First-principles data

| Compound | Space group | System | Method | Remark | V/N [Å^3/atom] | experimental value |
|---|---|---|---|---|---|---|
| CuCo$_4$Mo | #97 | - | BEEF-vdW | doubtful | 12.7 | - |
| AlCu$_2$Pt$_3$ | #65 | - | r2SCAN meta-GGA | - | 13.7 | - |
| Cr$_3$Ti$_2$Sc | #123 | - | SevenNet-l3i5 (machine-learned potential) | not the ground state | 15.1 | - |
| Co4Si5 | I4/mmm | - | DFT (PBEsol) | - | 11.0 | - |
| C$_4$H$_8$N$_2$OS | #14 | - | sX-LDA | - | 9.0 | volume = 10.29 Å³/atom (298 K, diffraction) |
| Cu2CrSe4 | I-42m | - | r²SCAN+rVV10 | - | 21.8 | - |
| C2H18CdN2O12S2 | P-1 | -0.8% biaxial strain in the (001) plane | HSE06+D3 | - | 8.7 | unstrained C2H18CdN2O12S2 (P-1): volume = 9.09 Å³/atom (293 K, diffraction) |
| La$_4$GeAsSe$_2$ | #10 | - | PET-OMat-S (machine-learned potential) | - | 29.6 | - |
| La2Mo2C3 | C2/m | - | r2SCAN meta-GGA | - | 16.5 | - |
| BiHfMg$_2$O$_6$ | #146 | - | DFT (PBEsol) | - | 11.9 | - |
| Ru$_6$TiScB | #129 | - | DFT (PBEsol) | - | 13.6 | - |
| Ga$_2$Ca$_2$O$_5$ | #46 | +2.4% [010] uniaxial strain | r2SCAN meta-GGA | - | 12.3 | - |
| HgAg$_2$SiSeTe$_3$ | #1 | - | MACE-MPA-0 (machine-learned potential) | - | 31.8 | - |
| In$_2$Ca | #194 | - | DFT (PBEsol) | - | 26.2 | - |
| C$_3$H$_3$BrN$_2$S$_3$ | #11 | - | rVV10 | - | 16.0 | - |
| SrKCO$_3$F | #187 | -2% (0001) biaxial strain | WC | - | 15.4 | unstrained SrKCO3F (P-6m2): volume = 16.07 Å³/atom (293 K, diffraction) |